Calculated properties

Q: What does r²SCAN give for Sn₃Ca₂O₈ [#12]?
A: The theoretical E_g^dir is 3.492 eV.

Task: estimate the PET-OMAD-S (machine-learned potential) result for BiAgNa₂S₄ [#112] (ordering with P-4 symmetry, 67% of pairs unlike).
Answer: arithmetic mean of the Voigt and Reuss shear moduli 7.07 GPa, Young's modulus (Voigt–Reuss–Hill average) 19.71 GPa, highest zone-center phonon frequency of the computed cell 308.6 cm-1, Poisson's ratio (Voigt–Reuss–Hill average) 0.394, polycrystalline longitudinal elastic wave velocity v_l 3.287 km s⁻¹ and shear sound speed (polycrystalline) 1.376 km s⁻¹

Task: estimate the MACE-MPA-0 (machine-learned potential) result for Nb₅Ta₃N₈ [#187] (ordering with P-6m2 symmetry, 19% of pairs unlike).
Answer: enthalpy of formation -1.1 eV/atom

When FeMg2H6 (Fm-3m) is measured, the volume is 7.38 Å³/atom (diffraction).
Task: estimate the MACE-MPA-0 (machine-learned potential) result for FeMg₂H₆ [#225].
Answer: volume 7 Å^3/atom

Task: estimate the GGA-PBEsol result for SnNa₂Cl₄ [#65].
Answer: volume 26 Å^3/atom

Task: estimate the mBJ result for gamma-TeO2 [P212121] (+2% uniaxial strain along [001]).
Answer: electron band mass 0.84 m_e

Q: What does PBE0-1/3 give for SnPt₄Zr₄GeSi₂ [#6] (+2.4% [001] uniaxial strain)?
A: The theoretical E_g^dir is 2.501 eV.

Experimentally, V2Ba3O8 (R-3m) has a volume of 15.88 Å³/atom (diffraction).
Q: What does r²SCAN give for V₂Ba₃O₈ [#166]?
A: The volume is 16 Å^3/atom.